At the DFT (r2SCAN) level, TlAsO2(310) (Cc) shows a surface energy per unit area of 0.16 J m⁻².
At the r2SCAN+rVV10 level, SiAs4Se8 (P-1) shows a magnetization M of 0.00 Bohr magnetons per atom.
According to r2SCAN+rVV10, CuZn2GaTe4 (I-42m) has a Debye velocity v_D of 2.36 km/s, a fastest elastic wave speed in any crystal direction of 4.19 km/s, a minimum acoustic velocity v_min over all propagation directions of 1.71 km/s, a characteristic acoustic impedance of the polycrystalline material of 23.0 MRayl and a minimum lattice thermal conductivity at room temperature (Cahill model) of 0.48 W/m-K.
According to DFT (r2SCAN), ordered Hf0.75Ti0.25SnO3(010) (Pm) has a surface energy per unit area of 1.09 J m⁻².
According to r2SCAN (on a learned potential's structures, which DFT didn't relax again where its forces were small, with any size correction from that potential's own relaxations), ilmenite-type magnesium metagermanate (R-3) (ion: O, by: vacancy, directions: 3) has a 3D O vacancy migration barrier of 1.95 eV.
At the DFT (r2SCAN) level, Zr2N(110) (P42/mnm) shows an electron work function of 3.32 eV.
At the DFT (r2SCAN) level, Fe3Pd4(001) (I4/mmm) (slab: large) shows a r²SCAN ΔE_ads(F) of 0.184 eV.
According to RPBE, L12 UIr3 (compare: elements) has a GGA-RPBE atomic volume of 16.79 Å³ per atom, a ΔE_f (RPBE) of -0.643 eV/atom and a RPBE max. site moment of 0.00 μB. Experiment gives it a volume of 16.45 Å³/atom (diffraction).
At the DFT (r2SCAN) level, η6-Cu5Sn4(112) (C2) shows a surface energy per unit area of 0.89 J m⁻².
According to r2SCANh, SrMg4Hg3Si8P16 (I-4) has a calculated fundamental gap including spin–orbit effects of 2.10 eV, a ρ of 3.65 g cm⁻³ and an energy relative to competing phases of 59 meV/atom.
At the hybrid DFT (HSE06) level, ZnAl2GeN4 (I-42m) shows a V/N of 10.8 Å³ per atom.
According to r2SCAN+rVV10, Cr7(PO4)6 (P-1) has a ρ of 3.89 g cm⁻³, an energy relative to competing phases of 34 meV/atom and a cohesive energy per atom of 5.53 eV/atom.